First-principles data

Calculations on KYInTaO6 [P4mm] with LDA (remark: doubtful: it includes the strain energy of another functional's geometry) yield an enthalpy of formation of -2.9 eV/atom. Calculations on AlGaAs2 [Cm] (Cm order with 50% unlike pairs) with PBEsol+D3(BJ) (remark: doubtful: it includes the strain energy of another functional's geometry) yield an enthalpy of formation of -0.3 eV/atom. With AM05, we obtain for ordered Hf$_{0.5}$Ti$_{0.5}$SnS$_4$ [C2/m, monoclinic] (remark: doubtful: it includes the strain energy of another functional's geometry) an enthalpy of formation of -0.8 eV/atom. Calculations on ordered HfSSe$_{0.5}$Te$_{0.5}$ [P3m1, trigonal] with r²SCAN (remark: doubtful: it includes the strain energy of another functional's geometry) yield an enthalpy of formation of -1.3 eV/atom. Calculations on Ba$_2$HfMnO$_6$ [P4/mmm, tetragonal] with LDA (remark: not the ground state; doubtful: it includes the strain energy of another functional's geometry) yield an enthalpy of formation of -3.1 eV/atom. Calculations on CN$_4$Zr$_5$ [R-3m, rhombohedral] with PBEsol (remark: doubtful: it includes the strain energy of another functional's geometry) yield an enthalpy of formation of -2.0 eV/atom. With revTPSS, we obtain for NiGe$_2$ (nickel digermanide) [Cmce, orthorhombic] (remark: doubtful: it includes the strain energy of another functional's geometry) an enthalpy of formation of -0.3 eV/atom. Calculations on Al$_2$O$_6$SrZr [P4/mmm, tetragonal] with PBE yield an enthalpy of formation of -2.9 eV/atom. With PBE, we obtain for Sc5Al2N7 [R-3m] an enthalpy of formation of -1.7 eV/atom. With LAK, we obtain for Ir$_2$NiPtSi$_4$ [Pm, monoclinic] (remark: doubtful: it includes the strain energy of another functional's geometry) an enthalpy of formation of -0.6 eV/atom. With SevenNet-l3i5 (machine-learned potential), we obtain for Mo$_2$N$_3$Ta [P-3m1, trigonal] an enthalpy of formation of -0.5 eV/atom. Calculations on MoTe$_4$Ti [P-6m2, hexagonal] with MACE-MPA-0 (machine-learned potential) (remark: doubtful: it includes the strain energy of another functional's geometry) yield an enthalpy of formation of -0.5 eV/atom. Calculations on Zn2SSe [P-4m2] with PBE yield an enthalpy of formation of -0.8 eV/atom. Calculations on AlInN$_3$Sc [I4mm, tetragonal] with rSCAN (remark: doubtful: it includes the strain energy of another functional's geometry) yield an enthalpy of formation of -1.1 eV/atom. Calculations on ordered W$_{0.5}$Mo$_{0.5}$ [R-3m, rhombohedral] with PBE (remark: doubtful: it includes the strain energy of another functional's geometry) yield an enthalpy of formation of 0.4 eV/atom. With r²SCAN, we obtain for BN$_3$ScY [Imm2, orthorhombic] (remark: doubtful: it includes the strain energy of another functional's geometry) an enthalpy of formation of -1.0 eV/atom. With PBE+U, we obtain for F$_9$Fe$_2$Rb$_3$ [P6$_3$/mmc, hexagonal] an enthalpy of formation of -2.9 eV/atom. With r²SCAN+D3(BJ), we obtain for InS$_2$Se$_2$Ta [Pm, monoclinic] an enthalpy of formation of -0.8 eV/atom. With PBE, we obtain for CHfMo [P3m1, trigonal] (remark: doubtful: it includes the strain energy of another functional's geometry) an enthalpy of formation of -0.5 eV/atom. With LDA, we obtain for FeLaTe$_3$ [Pm-3m, cubic] (remark: doubtful) an enthalpy of formation of -0.5 eV/atom. With PBE, we obtain for CGe$_6$Si$_5$ [P3m1, trigonal] (remark: doubtful: it includes the strain energy of another functional's geometry) an enthalpy of formation of 0.3 eV/atom. Calculations on NiPt$_3$Si$_4$ [I4mm, tetragonal] with MACE-MPA-0 (machine-learned potential) yield an enthalpy of formation of -0.5 eV/atom. With PBEsol, we obtain for MoO$_9$W$_2$ [Cmmm, orthorhombic] an enthalpy of formation of -2.1 eV/atom. With MACE-MPA-0 (machine-learned potential), we obtain for Ba$_4$MgO$_{15}$Zr$_5$ [Cmmm, orthorhombic] an enthalpy of formation of -3.2 eV/atom. With r²SCAN, we obtain for AlIn$_2$O$_6$Sc [P-6m2, hexagonal] an enthalpy of formation of -2.6 eV/atom. Calculations on LiInTe$_2$ (lithium indium telluride) [R3m, rhombohedral] with PBEsol yield an enthalpy of formation of -0.5 eV/atom. Calculations on ordered Ta$_{0.5}$Nb$_{0.5}$S$_4$ [P422, tetragonal] with PBE yield an enthalpy of formation of -0.5 eV/atom. With r²SCAN, we obtain for HfPtSi [Pnma, orthorhombic] an enthalpy of formation of -1.2 eV/atom. Calculations on NiPd [R-3m, rhombohedral] with LDA yield an enthalpy of formation of 0.1 eV/atom. With LDA, we obtain for Hf2TiSe6 [P-3m1] (remark: doubtful: it includes the strain energy of another functional's geometry) an enthalpy of formation of -1.3 eV/atom. In the lab, CdSe (P63mc) shows a formation enthalpy of -147.7 kJ/mol (α, 298.15 K, second-law evaluation, Knudsen effusion vapour pressure). Calculations on wurtzite CdSe [P63mc] with PBE+D3(BJ) yield an enthalpy of formation of -0.5 eV/atom. In the lab, CdS (F-43m) shows a formation enthalpy of -148 kJ/mol (give or take 0.022, at 298 K, by oxide melt solution calorimetry). With PET-OMAD-S (machine-learned potential), we obtain for cubic cadmium sulfide [F-43m, cubic] an enthalpy of formation of -0.6 eV/atom.